DFT results

| Compound | Space group | Case | Method | Cell volume per atom [Å^3/atom] | experimental value |
|---|---|---|---|---|---|
| InS | R-3m | - | r²SCAN+rVV10 | 23.4 | InS (Pnnm): volume = 23.29 Å³/atom (diffraction) |
| Li2Sr3FeN3 | Pmmm | - | DFT-r2SCAN | 18.1 | - |
| tetragonal HgAu$_2$Pd$_5$ | I4/mmm, tetragonal | - | DFT-PBE | 16.7 | - |
| orthorhombic NiCrP$_4$ | P2$_1$2$_1$2, orthorhombic | nonmagnetic calculation | DFT-r2SCAN | 13.5 | - |
| orthorhombic MnNi$_2$Cl$_6$ | Pnnm, orthorhombic | - | r²SCAN+U+rVV10 | 19.9 | - |
| triclinic Si$_4$H$_9$Cl$_5$ | P1, triclinic | - | r²SCAN+D4 | 19.1 | - |
| trigonal Rh$_5$Fe | P$\bar{3}$m1, trigonal | - | DFT-r2SCAN | 13.6 | - |
| monoclinic Mn$_6$P$_2$N | C2/m, monoclinic | - | DFT-PBEsol | 10.3 | - |
| orthorhombic Pt$_2$Ta | Immm, orthorhombic | - | DFT-r2SCAN | 15.8 | Pt2Ta (Cmcm): volume = 15.90 Å³/atom (diffraction) |
| trigonal Ti$_3$Al$_2$Na$_2$O$_9$ | P$\bar{3}$m1, trigonal | nonmagnetic calculation | DFT-r2SCAN | 12.3 | - |
| tetragonal VO$_2$ | I4$_1$/amd, tetragonal | nonmagnetic calculation | DFT-r2SCAN | 10.5 | VO2 (P21/c): volume = 9.84 Å³/atom (diffraction) |
| RbAgHgTe2 | Pnma | - | r²SCAN+rVV10 | 31.4 | - |
| CuSe2Br | P21/c | - | r²SCAN+rVV10 | 25.0 | - |
| tetragonal Co$_2$PO$_4$F | I4$_1$/amd, tetragonal | - | DFT-r2SCAN | 11.3 | - |
| monoclinic Ba$_3$Cs$_2$S$_4$ | C2/m, monoclinic | - | r²SCAN+rVV10 | 40.0 | - |
| orthorhombic Ru$_4$K$_3$P$_5$ | Cmcm, orthorhombic | - | r²SCAN+rVV10 | 23.7 | - |
| ArCaCl2 | R-3m | - | r²SCAN+rVV10 | 30.8 | - |
| trigonal CrBeO$_3$H | P$\bar{3}$m1, trigonal | - | r²SCAN+rVV10 | 7.8 | - |
| hexagonal Cr$_2$RbSbSe$_2$ | P$\bar{6}$m2, hexagonal | - | r²SCAN+rVV10 | 23.8 | - |
| BaHg2F6 | I4/mmm | - | DFT-r2SCAN | 15.9 | - |
| cubic Zn$_2$NiTi | Fm$\bar{3}$m, cubic | - | DFT-r2SCAN | 13.1 | - |
| tetragonal MoFe$_2$O$_4$ | P4$_1$22, tetragonal | - | r²SCAN+U | 11.6 | - |
| triclinic Hg$_3$TeI$_2$ | P1, triclinic | - | rev-vdW-DF2 | 35.9 | - |
| trigonal Sn$_5$Ni$_2$Ba$_{12}$ | P3, trigonal | nonmagnetic calculation | DFT-r2SCAN | 40.9 | - |
| ZB InP | - | - | DFT-r2SCAN | 25.8 | volume = 25.27 Å³/atom (diffraction) |
| rhombohedral TmNaO$_2$ | R$\bar{3}$m, rhombohedral | - | DFT-r2SCAN | 13.1 | - |
| rhombohedral UNaS$_2$ | R$\bar{3}$m, rhombohedral | - | DFT-PBE | 22.9 | - |
| Rb2KCu3P2 | R-3m | - | DFT-r2SCAN | 25.2 | - |
| tetragonal Cu$_2$EuLi$_2$ | I4/mmm, tetragonal | - | DFT-r2SCAN | 19.4 | - |
| orthorhombic Ti$_3$FeO$_8$ | Cmmm, orthorhombic | - | r²SCAN+U | 10.4 | - |
| monoclinic BP$_4$S$_3$I$_3$ | P2$_1$/m, monoclinic | - | r²SCAN+D4 | 29.0 | - |
| tetragonal Al$_2$ZnCo | P4$_2$/mnm, tetragonal | - | DFT-r2SCAN | 14.8 | - |